Calculated properties

Ge$_4$SSe$_3$ (Cc, no. 9) by LDA → calculated band gap 0.84 eV [experiment: GeS0.25Se0.75 (alloy, Pnma): band gap = 1.27 eV (nanostructure, diffuse reflectance)]
AgHf$_2$Sb$_3$ (P$\bar{4}$m2, no. 115) by PBE → calculated band gap 0.00 eV
monoclinic ZrO$_2$ (P2$_1$/c, no. 14) by PBEsol → calculated band gap 3.46 eV [experiment: band gap = 5.5 eV]
FeAlO2Cl2, sheet by PBE (remark: not the ground state) → calculated band gap 0.00 eV
monoclinic ZrTaGe₂Si₂ (No. 5) by optB88-vdW → calculated band gap 0.00 eV
ZnIn2SnO6 (P-6m2), at 4.5 GPa by PBEsol → calculated band gap 0.00 eV
ZrS2 (P-3m1), -1.5% biaxial strain in the (0001) plane by GW (G0W0 from PBEsol) → calculated band gap 1.32 eV [experiment: unstrained ZrS2 (P-3m1): band gap = 1.82 eV]
RbNaHI (P4mm, no. 99), +2% uniaxial deformation along [001], cell otherwise fixed by HSE06@PBE → calculated band gap 4.27 eV
Zr$_3$TiSe$_8$ (P$\bar{4}$3m, no. 215) by HSEsol → calculated band gap 1.04 eV
Ga2AlN3 (P3m1), P3m1 order with 33% unlike pairs by PBE+D3 → calculated band gap 2.49 eV [experiment: Ga2AlN3 (alloy, P63mc): band gap = 4.09 eV (film, photoluminescence peak)]
TaNbO$_5$ (Pmn2$_1$, no. 31) by HSE06@PBE → calculated band gap 3.93 eV
AlNO4 (P3121), +3% shear strain between [0001] and [1-100] by r2SCAN → calculated band gap 6.31 eV
SnCdS2 (P4/mmm) by LDA → calculated band gap 0.00 eV
L12 Fe3Pd (Pm-3m) by BLYP → calculated band gap 0.00 eV
CdZnSSe (P3m1, no. 156) by HSE06@PBE → calculated band gap 1.55 eV [experiment: Cd0.5Zn0.5S0.5Se0.5 (wurtzite, P63mc): band gap = 2.45 eV (film, 300 K, optical transmission)]
K$_2$PtBr$_4$ (P4/mmm, no. 123), biaxial ε$_∥$ = +0.8%, (001) plane by PBE → calculated band gap 1.43 eV